DFT results

With B3LYP, we obtain for L21 Ru₂TiSi a calculated minimum direct energy gap of 1.47 eV.
Calculations on CsCl-type CsBr in Pm-3m with r2SCANh yield a calculated band-gap energy of 5.82 eV. When it is measured, the band gap is 7.3 eV (CsCl type, mostly low-temperature values).
With PBE+D3, we obtain for Sr₃Cr₂O₈ in R-3m a net magnetization of 0.15 μB per atom. In the lab, Sr3Cr2O8 (monoclinic, orbitally ordered, C2/c) shows a saturation moment per atom of 0.1515 μB (single crystal, in a saturating field, 1.5 K, pulsed high-field magnetisation).
Calculations on Na₂Ti₂As₂O in I4/mmm with PBE+D3 yield a unit cell dimension a of 4.027 Å and a cell length c of 14.962 Å. In experiments on Na2Ti2As2O (I4/mmm), a = 4.07, c = 15.288 Å.
With HSEsol, we obtain for rock-salt ytterbium monosulfide in Fm-3m a cell volume per atom of 22.3 Å³/atom. Measurements on it find a volume of 22.87 Å³/atom (diffraction).
Calculations on orthorhombic barium bromide with RPBE yield a cell volume per atom of 39.2 Å³/atom. In the lab, it shows a volume of 33.90 Å³/atom (diffraction).
Calculations on chalcopyrite AgInSe2 in I-42d with r2SCAN0 yield a calculated minimum direct energy gap of 1.88 eV. In the lab, AgInSe2 (I-42d) shows a band gap of 1.24 eV (chalcopyrite, direct).
Calculations on rock-salt CaSe in Fm-3m with PET-OMAD, harmonic, on a structure that the potential relaxed and DFT didn't (remark: without LO-TO splitting) yield a highest-frequency Γ mode without LO–TO splitting of 179 1/cm. Measurements on it find a highest zone-centre phonon of 168 cm⁻¹ (single crystal, infrared reflection).
With revPBE, we obtain for Cs2CuCl4 in Pnma (remark: in its own antiferromagnetic order) a net magnetization of 0.00 μB per atom. Experiment gives Cs2CuCl4 (tetragonal layered, I4/mmm) a saturation moment per atom of 0.1557 μB (in the basal plane, 2 K, SQUID magnetization).
Calculations on Ca2Mg5Si8O22(OH)2 in C2/m with PBE0 yield an ion-clamped dielectric constant of 2.56.
Calculations on In₄(P₂S₆)₃ in P2₁/c with hybrid DFT (HSE06) yield a calculated minimum direct energy gap of 2.57 eV.
Calculations on delafossite silver gallium oxide in R-3m with MS2 yield a B0 of 156 GPa. Experimentally, it has a bulk modulus of 169 GPa (3-layer polytype, powder, synchrotron XRD to 9.7 GPa).